Simulation summary

* CdGePBi [I2<sub>1</sub>2<sub>1</sub>2<sub>1</sub>, #24]: LDA Voigt–Reuss–Hill shear modulus 22.75 GPa, Young's modulus (Voigt–Reuss–Hill average) 59.92 GPa, Poisson's ratio (Hill) 0.317, polycrystalline P-wave velocity 3.575 km s⁻¹, transverse wave speed c<sub>T</sub> in a polycrystalline solid 1.852 km s⁻¹, Debye temperature from elastic constants 206.8 K
* Fe2PbO4 [Fd-3m]: PBEsol (remark: not the ground state) calculated band gap 0.00 eV
* VSe<sub>2</sub> [P6<sub>3</sub>/mmc, #194], with the lattice vectors of VS<sub>2</sub>: LDA magnetic moment per atom 0.00 μ_B/atom
* Sc2RuIn [P4/mmm], at 1 GPa: HSE03 cell volume per atom 19.1 Å3/atom; vs lab value: Sc2RuIn (P4/mmm) at ambient pressure: volume = 19.23 Å³/atom (293 K, diffraction)
* Cs2BaMnBr6 [P-3m1], on the lattice of Cs2SrMnBr6: r2SCAN+rVV10 highest spin moment of any atom 4.600 Bohr magnetons
* SrZnSn [P63/mmc]: HSE06 Debye temperature from elastic constants 267.8 K
* W<sub>2</sub>C [R-3m, #166]: PET-OMAD-S (machine-learned potential) cell volume per atom 12.2 Å3/atom
* rock-salt PbSe [Fm-3m], +3.6% shear strain between [001] and [110]: LDA frequency of the lowest Γ-point optical mode (negative values denote imaginary frequencies) 24.52 cm-1